Simulation summary

yttrium tungstate(01-12) surface in R-3c by r2SCAN meta-GGA => surface energy 0.40 J/m²
Cu3TaTeS3 in R3m by HSE06 hybrid DFT => formation energy -0.67 eV per atom
Lu16Ti15TeO56 in R-3m by r2SCAN meta-GGA => density 7.45 g/cm³, energy above competing phases 38 meV/atom, cohesive energy 6.92 eV/atom
Rb2BiSbTe4 in R-3m by r2SCAN+rVV10 => shear modulus 17 GPa, Young's modulus 43 GPa
Hf2Ti7VN10 in Pm by r2SCAN meta-GGA => magnetic moment 0.00 μB per atom
Zr2GeSi3 in Amm2 by r2SCAN meta-GGA => magnetic moment 0.00 μB per atom
Sc6Nb2C7(100) surface in Fm-3m by r2SCAN meta-GGA => surface energy 1.45 J/m²
LaPaNi2Si2(10-13) surface in P-3m1, treated as non-magnetic by r2SCAN meta-GGA => work function 3.00 eV
Lu6Zr21C26 in Fm-3m by r2SCAN meta-GGA => density 7.56 g/cm³, energy above competing phases 22 meV/atom, cohesive energy 7.36 eV/atom, states at Fermi level 0.21 per eV per atom
SmTc2Ge2 in I4/mmm by r2SCAN meta-GGA => density 8.83 g/cm³, energy above competing phases 67 meV/atom, states at Fermi level 0.59 per eV per atom
SrIr3Te6 in P-31m by r2SCAN meta-GGA => shear modulus 13 GPa, Young's modulus 34 GPa
Cu2MgSiSe2S2 in C2 by HSE06 hybrid DFT => theoretical band gap 2.49 eV
TaN in P63/mmc by r2SCAN meta-GGA => magnetic moment 0.00 μB per atom
LaNi2Zn3(10-10) surface in P6/mmm, sites: 1 by RPA, on RPBE's structures => adsorption energy of N in the RPA -0.67 eV
Cs3Sc2Br9 in P63/mmc by HSE06 hybrid DFT => volume 38.0 Å³ per atom
SrNiPd4Zn4 in P4/m by r2SCAN meta-GGA => theoretical band gap 0.00 eV
Hf3Au2C2 in R-3m by r2SCAN meta-GGA (remark: with spin-orbit coupling) => energy above competing phases 48 meV/atom
Na4Li2RhSb4 in P4/mnc by r2SCAN+rVV10 => magnetic moment 0.00 μB per atom
Cd9Te7Se2 in P-4m2, anion: Se by r2SCAN+rVV10 => energy of hydrolysis to H2Se 0.66 eV per H₂O
Ir5Cd2GaB2 in P4/mbm by r2SCAN meta-GGA => magnetic moment 0.00 μB per atom
PtCu(111) surface in Fd-3m, slab: large by r2SCAN meta-GGA => adsorption energy of H2O by r2SCAN -0.41 eV, adsorption energy of NH3 by r2SCAN -0.98 eV, adsorption energy of H2O less that of NH3 by r2SCAN 0.58 eV
CsAlTe2 in C2/c by HSE06 hybrid DFT => theoretical least direct gap 3.09 eV
FeCoAl2 in I4/mmm by r2SCAN meta-GGA => formation energy -0.37 eV per atom
HfTa2B2C2 in R-3m by r2SCAN meta-GGA => theoretical band gap 0.00 eV
Mn2InSbO6 in P1 by r2SCAN+U => formation energy -1.92 eV per atom
tungsten mononitride in Pm-3m by r2SCAN meta-GGA => volume 11.5 Å³ per atom; vs experimental value: WN (P-6m2): volume = 10.23 Å³/atom (diffraction)
TiVZnC in P63mc by r2SCAN meta-GGA => volume 12.7 Å³ per atom
Hf5MnSb3 in P63/mcm by r2SCAN meta-GGA => density 11.94 g/cm³, energy above competing phases 96 meV/atom, cohesive energy 5.16 eV/atom, states at Fermi level 0.74 per eV per atom
Ni5Sb4O15 in P-3 by r2SCAN meta-GGA => volume 10.7 Å³ per atom
vanadium ditelluride(001) surface in C2/m by RPBE => adsorption energy of H by RPBE 0.56 eV
Mo17TcS36 in Amm2 by HSE06+D3 => formation energy -0.94 eV per atom
K4LiMg2GaAs4 in I-42m by HSE06 hybrid DFT => theoretical band gap 1.90 eV